Computed values

Li2NbBiO6 in R3 (ordered, space group R3, 54% unlike pairs) was studied in GGA-PBEsol, where its crystallographic density Dx equals 5.748 g/cc, its avg. NN distance rNN equals 1.959 angstrom, its lattice parameter a equals 5.341 angstrom and its unit-cell parameter c equals 28.90 angstrom. Mg2CdZn2O5 in R3m (under uniaxial strain of +1.5% in the [0001] direction) was studied in r²SCAN, where its mean ε_trans equals -0.432 %. Within rev-vdW-DF2, WSTe in Pm is found to have a minimum first-shell coordination distance d_min of Te of 2.710 angstrom and a largest Te–ligand distance in the first coordination shell of 2.738 angstrom. MnAl3 in Pm-3m was studied in GGA-PBEsol, where its K0 equals 119 GPa. Within r2SCAN+rVV10, Au3Ag4In5 in P3m1 (+1% (0001) biaxial strain) is found to have an electronic DOS in a window of about ±0.4 eV centered on the Fermi energy of 0.333 states/eV per atom. Within PET-OMat-S (machine-learned potential), Zn2AsI in R3m (+2% (0001) biaxial strain) is found to have a strain-induced change in total energy of 6.966 meV atom⁻¹ and an average in-plane stress (tensile positive) of 1.690 GPa. Rb2Te in Fm-3m (on the lattice of K2Te) was studied in WC, where its computed min. direct gap equals 2.499 eV. beta-tin Si in I41/amd (-1.2% uniaxial strain along [110]) was studied in r²SCAN, where its electronic DOS in a window of about ±0.2 eV centered on the Fermi energy equals 0.330 states/eV per atom, its Fermi velocity averaged over the Fermi surface equals 13.05 10⁵ m/s, its strain-induced change in total energy equals 1.724 meV atom⁻¹ and its uniaxial stress (tension positive) equals -3.219 GPa. Mg4SSe2Te in P3m1 was studied in PET-MAD-S 1.6 (machine-learned potential), where its G_Hill equals 16.79 GPa, its modulus of elasticity (Hill average) equals 44.89 GPa, its C11 equals 70.07 GPa, its C12 equals 36.08 GPa, its C13 equals 31.96 GPa and its C33 equals 72.55 GPa. Within PET-OMAD-S+D3(BJ) (machine-learned potential), ordered Ga1.5Al0.5O3 in Cm (external pressure of 5 GPa) is found to have an average volume per atom of 9.8 Å³ per atom. Within GGA-PBEsol, Ba2HfPbO6 in P4/mmm (remark: doubtful) is found to have a hole conductivity effective mass (directional harmonic mean) of 0.571 m_e. Mn21Ge2C6 in Fm-3m was studied in GGA-PBE, where its enthalpy of formation equals -0.06 eV atom⁻¹. Within MACE-MPA-0 (machine-learned potential), Co2PdNi in Cmmm is found to have a G_Hill of 105.1 GPa, a modulus of elasticity (Hill average) of 267.1 GPa, an isotropic Poisson ratio (VRH) of 0.271, a longitudinal sound velocity vl (polycrystalline) of 5.905 km s⁻¹, an aggregate shear-wave velocity VS of 3.309 km s⁻¹ and a Debye temperature derived from elastic moduli of 475.8 K. CoPtAl2 in Pmc21 (same cell size and shape as CoNiAl2) was studied in r²SCAN, where its electronic DOS in a window of about ±0.2 eV centered on the Fermi energy equals 0.509 states/eV per atom. Within GGA-PBE, InGa2AlSb4 in Cm (+1.5% [100] uniaxial strain, lateral dimensions fixed) is found to have an avg. NN distance rNN of 2.725 angstrom, a minimum first-shell coordination distance d_min of Al of 2.716 angstrom and a largest Al–ligand distance in the first coordination shell of 2.735 angstrom. As measured, unstrained Sr2NiMoO6 (I4/m) has an ordered moment of 1.88 μB (for Ni, 20 K, neutron powder diffraction). tetragonal strontium nickel molybdate (under uniaxial strain of +2% in the [100] direction) was studied in r²SCAN, where its largest on-site spin moment equals 1.673 μ_B. Within TPSS, Zn3Ga2O6 in R3m (remark: doubtful: it includes the strain energy of another functional's geometry) is found to have an enthalpy of formation of -1.62 eV atom⁻¹. Experiment gives SiC (F-43m) an electron mass of 0.32 m_e (3C, conductivity). 3C-carborundum was studied in GGA-PBEsol, where its conduction-band effective mass equals 0.29 m_e. Within GFN1-xTB (tight binding), In2Ga2PAs3 in R3m is found to have an average volume per atom of 24.7 Å³ per atom. Measurements on RbH8AlN4 (P4/n) find a = 7.406, c = 5.386 Å (diffraction). RbH8AlN4 in P4/n was studied in GGA-PBEsol, where its lattice parameter a equals 7.146 angstrom, its unit-cell parameter c equals 5.181 angstrom, its crystallographic density Dx equals 2.216 g/cc and its avg. NN distance rNN equals 1.222 angstrom. In experiments on Sn (I41/amd), the volume is 27.06 Å³/atom (298 K, diffraction). Within PET-OMAD-S (machine-learned potential), simple cubic elemental tin is found to have an average volume per atom of 27.8 Å³ per atom. CGe2Si7 in R3m was studied in PET-OMat-S (machine-learned potential), where its enthalpy of formation equals 0.21 eV atom⁻¹. ScBi2FeO6 in R3 was studied in GGA-PBE, where its enthalpy of formation equals -1.75 eV atom⁻¹. In2GaYN4 in Pm (under uniaxial strain of +1% in the [001] direction) was studied in GW (G0W0 from PBE), where its computed energy gap equals 1.13 eV. La2Ag4CaCd in P4/mmm was studied in MACE-MPA-0 (machine-learned potential), where its average volume per atom equals 25.7 Å³ per atom. LaNiAl in Pnma was studied in GGA-PBE, where its largest on-site spin moment equals 0.000 μ_B. wurtz-stannite AgCd2GaS4 was studied in LDA (remark: doubtful: it includes the strain energy of another functional's geometry), where its enthalpy of formation equals -0.63 eV atom⁻¹. SnSi2Ge3 in Imm2 (+1.2% (001) biaxial strain) was studied in MACE-MPA-0 (machine-learned potential), where its strain-induced change in total energy equals 1.879 meV atom⁻¹ and its average in-plane stress (tensile positive) equals 1.044 GPa. Within PET-MAD-S 1.6 (machine-learned potential), NaLiB2O4 in I-4 (external pressure of 1.5 GPa) is found to have an average volume per atom of 7.8 Å³ per atom. Within GGA-PBEsol, InBN2 in P-4m2 is found to have an average volume per atom of 9.9 Å³ per atom. Mg2Y in P63/mmc was studied in MACE-MPA-0 (machine-learned potential), where its enthalpy of formation equals 0.04 eV atom⁻¹. Within GGA-PBE, TiCo2Al2 in I4mm (+2% [100] uniaxial strain, lateral dimensions fixed) is found to have an electronic DOS in a window of about ±0.2 eV centered on the Fermi energy of 0.757 states/eV per atom.